First-principles data

cubic Be4CuMg (F-43m) by GGA-PBEsol → bulk modulus 111 GPa
tetragonal molybdenum dioxide (I4/m) by r²SCAN+U → bulk modulus 79 GPa
Ni2O3 (C2/m) by r²SCAN+U → bulk modulus 120 GPa
monoclinic BaO7PbV2 (Pc) by r²SCAN+rVV10 → bulk modulus 47 GPa
triclinic Cu4O4PbSr (P-1) by r²SCAN+U → bulk modulus 62 GPa
CsLaTe2 (R-3m) by r²SCAN+rVV10 → bulk modulus 28 GPa
cubic CdMg (Pm-3m) by r²SCAN → bulk modulus 50 GPa
tetragonal B2Se4Zn (I-4) by GGA-PBEsol → bulk modulus 70 GPa
cubic OSc3Si (Pm-3m) by GGA-PBEsol → bulk modulus 122 GPa
hexagonal Al9Ni6ScTb2 (P6/mmm) by r²SCAN → bulk modulus 126 GPa
rhombohedral AuCs6In5Rb2Tl6 (R-3c) by r²SCAN+rVV10 → bulk modulus 13 GPa
trigonal Be38HfLi4Lu2Pt9 (P3m1) by r²SCAN → bulk modulus 143 GPa
tetragonal Mg2O3V (I4/mmm) by r²SCAN → bulk modulus 176 GPa
trigonal HfO6Pt2 (P-31m) by r²SCAN → bulk modulus 230 GPa
TiTaO4 (P21/c) by r²SCAN+U → bulk modulus 226 GPa
orthorhombic Al4Ni (Imma) by r²SCAN → bulk modulus 110 GPa
tetragonal AgF4Na (I4/mcm) by r²SCAN → bulk modulus 42 GPa
Ba7Ru8O24 (Pm-3m) by r²SCAN → bulk modulus 177 GPa
cubic boron arsenide (F-43m) by r²SCAN → bulk modulus 141 GPa; vs lab value: bulk modulus 148 GPa (zinc blende)
W5B4C3 (R3m) by r²SCAN → bulk modulus 369 GPa
Hg2CdZnS4 (Pmn21) by r²SCAN+rVV10 → bulk modulus 66 GPa
monoclinic HN8Ni2Sc8 (C2/m) by r²SCAN → bulk modulus 201 GPa
BaCaTaN3 (P21) by r²SCAN → bulk modulus 92 GPa
trigonal K2O2Y (P-3m1) by r²SCAN → bulk modulus 42 GPa